{"formula": "AlCr2VB4", "sg": "Pmmm", "case": "substitutional Zr impurity at the vanadium site, 1 out of 4", "xc": "HISS", "DOS within ~0.4 eV of EF [states/eV per atom]": 0.189}
{"formula": "Fe3Mn2", "sg": "C2/m", "xc": "r²SCAN", "calculated band gap [eV]": 0.00}
{"formula": "TaZrC2", "sg": "P3m1", "case": "neutral Zr antisite on the Ta site (site 1 of 3), supercell size: 36 atoms, reference: pure elements", "xc": "LDA", "remark": "doubtful: it includes the strain energy of another functional's geometry", "formation energy E_f [eV]": -0.76}
{"formula": "Hg2Ag4SiGeS8", "sg": "Pm", "xc": "r2SCAN+rVV10", "lowest photon energy hν with α ≥ 10 μm⁻¹ [eV]": 2.384, "reflectance (589 nm) [%]": 24.52, "optical constant n at 589 nm": 2.932, "optical extinction coefficient at a wavelength of 589 nm": 0.278, "optical constant n at 193 nm": 2.151, "optical extinction coefficient at a wavelength of 193 nm": 1.482}
{"formula": "IrI3", "sg": "C2/m", "observed": "band gap 1.49 eV (powder, 295 K, diffuse reflectance)", "xc": "rVV10", "calculated band gap [eV]": 1.00}
{"formula": "AlPtCoIr", "sg": "P4mm", "xc": "r²SCAN", "lattice constant a [angstrom]": 2.803, "c-axis lattice parameter [angstrom]": 6.901, "ρ_calc [g cm⁻³]": 14.50, "mean NN distance [angstrom]": 2.596, "shortest interatomic distance [angstrom]": 2.578}
{"formula": "SrCa3Mg", "sg": "Pm-3m", "case": "In substituting for Mg, 1 in 6", "xc": "r2SCAN+rVV10", "DOS within ~0.4 eV of EF [states/eV per atom]": 0.941}
{"formula": "PtAu", "sg": "P4/nmm", "xc": "HISS", "DOS within ~0.4 eV of EF [states/eV per atom]": 0.459}
{"formula": "Ga6P2AsSb3", "sg": "P1", "case": "neutral Ga self-interstitial, 24-site supercell", "xc": "r²SCAN", "maximum atomic displacement in the host lattice [angstrom]": 0.174}
{"formula": "Cr2V3", "sg": "I4/mmm", "case": "substitutional Cu impurity at the Cr site, 1 out of 10", "xc": "HSE06", "DOS within ~0.4 eV of EF [states/eV per atom]": 0.687}
{"formula": "TiMo5Nb6", "sg": "Immm", "xc": "MACE-MPA-0 (machine-learned potential)", "formation energy from the elements [eV atom⁻¹]": -0.10}
{"formula": "CuLa3", "sg": "Pnma", "case": "substitutional Lu impurity at the La site (15-fold site), 1 out of 24", "xc": "optB86b-vdW", "DOS within ~0.4 eV of EF [states/eV per atom]": 1.339}